{"compound": "SnTeO4", "space_group": "Cmmm", "system": "at 5 GPa", "method": "PBEsol", "a-axis length [Å]": 6.878, "b lattice parameter [Å]": 6.892, "c-axis lattice parameter [Å]": 3.285, "theoretical density [g/cc]": 6.618, "average distance from each atom to its closest neighbor [Å]": 2.078, "shortest bond length from Te to its first coordination sphere [Å]": 2.151}
{"compound": "Mn4GaAlB4", "space_group": "C2/m", "method": "PBE", "a-axis length [Å]": 5.790, "b lattice parameter [Å]": 5.673, "c-axis lattice parameter [Å]": 5.762, "theoretical density [g/cc]": 6.522, "average distance from each atom to its closest neighbor [Å]": 2.006, "conventional unit cell angle β [deg]": 104.6}
{"compound": "NaBiO2", "space_group": "P4mm", "method": "PBE", "a-axis length [Å]": 4.152, "theoretical density [g/cc]": 6.483, "average distance from each atom to its closest neighbor [Å]": 2.251, "shortest Bi–X distance (X any atom) [Å]": 2.241}
{"compound": "AuZn2Sn2", "space_group": "Ccc2", "system": "+0.75% uniaxial strain along [010]", "method": "PBE", "a-axis length [Å]": 6.065, "b lattice parameter [Å]": 11.99, "c-axis lattice parameter [Å]": 6.082, "theoretical density [g/cc]": 8.490, "average distance from each atom to its closest neighbor [Å]": 2.746, "shortest bond length from Au to its first coordination sphere [Å]": 2.709}
{"compound": "CdHgZnTe3", "space_group": "P3m1", "system": "-0.8% [11-20] uniaxial strain", "method": "PBE", "a-axis length [Å]": 4.590, "c-axis lattice parameter [Å]": 11.28, "theoretical density [g/cc]": 6.181, "average distance from each atom to its closest neighbor [Å]": 2.771, "shortest bond length from Te to its first coordination sphere [Å]": 2.675, "maximum distance from Te to its first-shell neighbors [Å]": 2.865}
{"compound": "Ba3Mg2Bi3", "space_group": "P-4m2", "system": "at 3 GPa", "method": "PBE", "a-axis length [Å]": 4.847, "c-axis lattice parameter [Å]": 12.04, "theoretical density [g/cc]": 6.382, "average distance from each atom to its closest neighbor [Å]": 3.408, "shortest bond length from Ba to its first coordination sphere [Å]": 3.304, "maximum distance from Ba to its first-shell neighbors [Å]": 3.615}
{"compound": "MgCd2Zn3Se6", "space_group": "P31m", "method": "LDA", "a-axis length [Å]": 7.021, "c-axis lattice parameter [Å]": 6.728, "theoretical density [g/cc]": 5.314, "average distance from each atom to its closest neighbor [Å]": 2.455}
{"compound": "HfTa4NbC6", "space_group": "P3m1", "method": "PBEsol", "a-axis length [Å]": 3.160, "c-axis lattice parameter [Å]": 15.48, "theoretical density [g/cc]": 13.24, "average distance from each atom to its closest neighbor [Å]": 2.226, "shortest bond length from Hf to its first coordination sphere [Å]": 2.268, "maximum distance from Hf to its first-shell neighbors [Å]": 2.281}
{"compound": "Ta3SbO10", "space_group": "Pm", "method": "PBE", "a-axis length [Å]": 3.882, "b lattice parameter [Å]": 3.877, "c-axis lattice parameter [Å]": 13.15, "theoretical density [g/cc]": 6.921, "average distance from each atom to its closest neighbor [Å]": 1.943, "conventional unit cell angle β [deg]": 90.72}
{"compound": "HfSnSi2O8", "space_group": "P2", "method": "PBE", "a-axis length [Å]": 5.323, "b lattice parameter [Å]": 5.386, "c-axis lattice parameter [Å]": 5.324, "theoretical density [g/cc]": 5.902, "average distance from each atom to its closest neighbor [Å]": 1.841, "conventional unit cell angle β [deg]": 117.5}
{"compound": "Hf2ZrTiN4", "space_group": "Cm", "system": "+3% biaxial strain in the (010) plane", "method": "PBEsol", "a-axis length [Å]": 10.72, "b lattice parameter [Å]": 3.086, "c-axis lattice parameter [Å]": 5.626, "theoretical density [g/cc]": 10.01, "average distance from each atom to its closest neighbor [Å]": 2.215, "shortest bond length from Hf to its first coordination sphere [Å]": 2.206}
{"compound": "InGa3As4", "space_group": "Amm2", "system": "(001) in-plane biaxial strain of +3%", "method": "r2SCAN", "a-axis length [Å]": 4.210, "b lattice parameter [Å]": 8.422, "c-axis lattice parameter [Å]": 11.24, "theoretical density [g/cc]": 5.197, "average distance from each atom to its closest neighbor [Å]": 2.502, "shortest bond length from As to its first coordination sphere [Å]": 2.467}
{"compound": "Ag9InSn2", "space_group": "P-6m2", "system": "(11-20) in-plane biaxial strain of +2.4%", "method": "PBE", "a-axis length [Å]": 3.131, "c-axis lattice parameter [Å]": 29.50, "theoretical density [g/cc]": 9.010, "average distance from each atom to its closest neighbor [Å]": 2.947, "shortest bond length from Ag to its first coordination sphere [Å]": 2.923, "maximum distance from Ag to its first-shell neighbors [Å]": 3.193}
{"compound": "Mn4HgGaO7", "space_group": "P63/mmc", "method": "PBE+U", "a-axis length [Å]": 3.479, "c-axis lattice parameter [Å]": 34.07}
{"compound": "BaCaTi2O6", "space_group": "P4/mmm", "method": "PBEsol", "a-axis length [Å]": 3.908, "c-axis lattice parameter [Å]": 7.800, "theoretical density [g/cc]": 5.144, "average distance from each atom to its closest neighbor [Å]": 2.096, "shortest bond length from Ti to its first coordination sphere [Å]": 1.891, "maximum distance from Ti to its first-shell neighbors [Å]": 2.009}
{"compound": "MgZnF4", "space_group": "P-42_1m", "system": "(001) in-plane biaxial strain of +3%", "method": "PBE", "a-axis length [Å]": 4.886, "c-axis lattice parameter [Å]": 6.142, "theoretical density [g/cc]": 3.753, "average distance from each atom to its closest neighbor [Å]": 2.025, "shortest bond length from F to its first coordination sphere [Å]": 2.015, "maximum distance from F to its first-shell neighbors [Å]": 2.122}
{"compound": "Zr6NiTe2", "space_group": "P-62m", "system": "+2.4% biaxial strain in the (0001) plane", "method": "PBEsol", "a-axis length [Å]": 7.828, "c-axis lattice parameter [Å]": 3.585, "theoretical density [g/cc]": 7.517, "average distance from each atom to its closest neighbor [Å]": 2.809, "shortest bond length from Zr to its first coordination sphere [Å]": 2.597, "ε_⊥ (normal to the (0001) plane) [%]": -2.112}
{"compound": "PdNiSi2", "space_group": "Pmn21", "system": "-2.4% biaxial strain in the (010) plane", "method": "PBEsol", "a-axis length [Å]": 3.316, "b lattice parameter [Å]": 5.508, "c-axis lattice parameter [Å]": 5.682, "theoretical density [g/cc]": 7.082, "average distance from each atom to its closest neighbor [Å]": 2.318, "shortest bond length from Ni to its first coordination sphere [Å]": 2.301}
{"compound": "VReS4", "space_group": "P-6m2", "system": "(0001) in-plane biaxial strain of -1.5%", "method": "PBE+D3(BJ)", "a-axis length [Å]": 3.086, "c-axis lattice parameter [Å]": 11.48, "theoretical density [g/cc]": 6.406, "average distance from each atom to its closest neighbor [Å]": 2.357, "shortest bond length from Re to its first coordination sphere [Å]": 2.396, "maximum distance from Re to its first-shell neighbors [Å]": 2.396}
{"compound": "Mo3WS5Se3", "space_group": "P3m1", "system": "-0.8% biaxial strain in the (0001) plane", "method": "PBE+D3(BJ)", "a-axis length [Å]": 3.170, "c-axis lattice parameter [Å]": 24.72, "theoretical density [g/cc]": 6.706, "average distance from each atom to its closest neighbor [Å]": 2.429, "shortest bond length from Mo to its first coordination sphere [Å]": 2.394, "maximum distance from Mo to its first-shell neighbors [Å]": 2.517}
{"compound": "MgSc2C2", "space_group": "P-6m2", "system": "(0001) in-plane biaxial strain of -0.5%", "method": "PBE", "a-axis length [Å]": 3.628, "c-axis lattice parameter [Å]": 6.846, "theoretical density [g/cc]": 2.942, "average distance from each atom to its closest neighbor [Å]": 2.195, "shortest bond length from Sc to its first coordination sphere [Å]": 2.174, "maximum distance from Sc to its first-shell neighbors [Å]": 2.498}
{"compound": "In2GaP3", "space_group": "Imm2", "method": "PBEsol", "a-axis length [Å]": 4.042, "b lattice parameter [Å]": 12.15, "c-axis lattice parameter [Å]": 5.743, "theoretical density [g/cc]": 4.620, "average distance from each atom to its closest neighbor [Å]": 2.420}
{"compound": "CdZnO2", "space_group": "Pmc2_1", "system": "+0.5% [100] uniaxial strain", "method": "PBE", "a-axis length [Å]": 3.457, "b lattice parameter [Å]": 6.058, "c-axis lattice parameter [Å]": 5.572, "theoretical density [g/cc]": 5.971, "average distance from each atom to its closest neighbor [Å]": 2.058, "shortest bond length from Cd to its first coordination sphere [Å]": 2.214}
{"compound": "Si2GeSn", "space_group": "Cm", "method": "PBEsol", "a-axis length [Å]": 17.71, "b lattice parameter [Å]": 4.000, "c-axis lattice parameter [Å]": 8.249, "theoretical density [g/cc]": 4.338, "average distance from each atom to its closest neighbor [Å]": 2.432, "conventional unit cell angle β [deg]": 103.4}
{"compound": "NaMg4Sc", "space_group": "F-43m", "method": "PBEsol", "a-axis length [Å]": 8.398, "theoretical density [g/cc]": 1.852, "average distance from each atom to its closest neighbor [Å]": 3.126, "shortest bond length from Sc to its first coordination sphere [Å]": 3.480, "maximum distance from Sc to its first-shell neighbors [Å]": 3.637}
{"compound": "In3As2Sb", "space_group": "P3m1", "method": "PBEsol", "a-axis length [Å]": 4.396, "c-axis lattice parameter [Å]": 10.78, "theoretical density [g/cc]": 5.669, "average distance from each atom to its closest neighbor [Å]": 2.658}
{"compound": "Ba3NiIrO6", "space_group": "R-3c", "method": "PBE+U", "a-axis length [Å]": 10.15, "c-axis lattice parameter [Å]": 11.53}
{"compound": "ZrRuSi", "space_group": "P-62m", "method": "PBEsol", "a-axis length [Å]": 6.643, "c-axis lattice parameter [Å]": 3.665, "theoretical density [g/cc]": 7.837, "average distance from each atom to its closest neighbor [Å]": 2.561, "shortest bond length from Zr to its first coordination sphere [Å]": 2.712, "maximum distance from Zr to its first-shell neighbors [Å]": 3.019, "measured": "a = 6.684, c = 3.672 Å"}
{"compound": "KGaSe2", "space_group": "I-42d", "system": "(001) in-plane biaxial strain of +0.8%", "method": "r2SCAN", "a-axis length [Å]": 7.334, "c-axis lattice parameter [Å]": 8.612, "theoretical density [g/cc]": 3.825, "average distance from each atom to its closest neighbor [Å]": 2.638, "shortest bond length from Ga to its first coordination sphere [Å]": 2.421, "maximum distance from Ga to its first-shell neighbors [Å]": 2.421}
{"compound": "Ni3Cu", "space_group": "Cmmm", "method": "PBEsol", "a-axis length [Å]": 4.927, "b lattice parameter [Å]": 6.992, "c-axis lattice parameter [Å]": 2.456, "theoretical density [g/cc]": 9.405, "average distance from each atom to its closest neighbor [Å]": 2.456}
{"compound": "SnPbSi2Ge4", "space_group": "I-4", "system": "(001) in-plane biaxial strain of +1%", "method": "r2SCAN", "a-axis length [Å]": 5.943, "c-axis lattice parameter [Å]": 11.54, "theoretical density [g/cc]": 5.481, "average distance from each atom to its closest neighbor [Å]": 2.486, "shortest bond length from Si to its first coordination sphere [Å]": 2.417, "maximum distance from Si to its first-shell neighbors [Å]": 2.426}
{"compound": "ReMoSe4", "space_group": "Pmma", "system": "at 2 GPa", "method": "rVV10", "a-axis length [Å]": 12.89, "b lattice parameter [Å]": 3.272, "c-axis lattice parameter [Å]": 5.782, "theoretical density [g/cc]": 8.143, "average distance from each atom to its closest neighbor [Å]": 2.545, "average distance from the Re site to its 6 nearest neighbors [Å]": 2.552}